CuAu-ordered GaAlAs2 (P-4m2) by HSE06@PBE -> theoretical minimum direct band gap 1.807 eV
BeO (P42/mnm), +2% biaxial strain in the (001) plane, other dimensions held by PBEsol -> theoretical minimum direct band gap 6.741 eV; vs experiment: unstrained BeO (wurtzite, P63mc): band gap = 10.6 eV
Al2PAs (R3m), -3% isotropic strain within the (0001) plane by HSE06@PBE -> theoretical minimum direct band gap 2.828 eV
ZrTi2GeO8 (P2) by HSE06 -> theoretical minimum direct band gap 4.269 eV
GeBiSbTe4, sheet by LDA -> theoretical minimum direct band gap 0.587 eV
GaS, sheet by PBEsol -> theoretical minimum direct band gap 2.781 eV
GeSi7 (P-43m) by HSE06 -> theoretical minimum direct band gap 0.991 eV
Sc2InGaSe6 (R3) by vdW-DF-cx -> theoretical minimum direct band gap 1.059 eV
Ga4Te2SeS (P3m1) by PBEsol0 -> theoretical minimum direct band gap 1.669 eV
GeSiO4 (Cc) by HSE06@PBE -> theoretical minimum direct band gap 6.644 eV
wurtzite AlP (P6_3mc) by GW (G0W0@PBE) -> theoretical minimum direct band gap 3.305 eV; vs experiment: AlP (cubic, F-43m): smallest direct gap = 3.6 eV (4.2 K, at Γ point)
BaPbHf2O6 (P4/mmm), +1.6% isotropic strain within the (001) plane by HSE06@PBE (remark: doubtful: the step to a band edge, which was taken from another method's bands, may not hold here) -> theoretical minimum direct band gap 4.967 eV
rutile TiO2, +1.5% [100]/[001] shear strain by GW (G0W0@PBE) -> theoretical minimum direct band gap 3.128 eV; vs experiment: unstrained TiO2 (rutile, P42/mnm): smallest direct gap = 3.2 eV
PbSiCl6 (C2), +2.4% uniaxial strain along [100] by HSE06@PBE -> theoretical minimum direct band gap 4.804 eV
GaN5O14 (I-4), +4.5% isotropic strain within the (001) plane by HSE06@PBE -> theoretical minimum direct band gap 3.766 eV
rutile HfO2 by HSE06 -> theoretical minimum direct band gap 5.753 eV; vs experiment: HfO2 (monoclinic, P21/c): smallest direct gap = 5.61 eV (powder, 300 K, diffuse reflectance)
LaCuS2 (P2_1/c), +2% strain along [010], no Poisson relaxation by HSE06 -> theoretical minimum direct band gap 2.158 eV
rocksalt PbSe by HSE06 -> theoretical minimum direct band gap 0.633 eV; vs experiment: smallest direct gap = 0.29 eV (rocksalt, 300 K, direct)
Ga5AlP4As2 (P3m1), +1.6% uniaxial strain along [11-20] by r2SCAN -> theoretical minimum direct band gap 1.081 eV
Cs2TlBiF6 (Fm-3m) by HSE06@PBE -> theoretical minimum direct band gap 4.114 eV
Y3ScIn2N6 (Pmmm), +1% isotropic strain within the (001) plane by HSE06 -> theoretical minimum direct band gap 1.306 eV
Cd3HgS4 (P3m1), +2% strain along [11-20], no Poisson relaxation by PBE0@PBE -> theoretical minimum direct band gap 2.107 eV
K3TaNb2O9 (Cmmm), +1.6% isotropic strain within the (001) plane by PBE -> theoretical minimum direct band gap 1.782 eV
Sr2PbZrO6 (Fm-3m) by HSE06@PBE -> theoretical minimum direct band gap 4.433 eV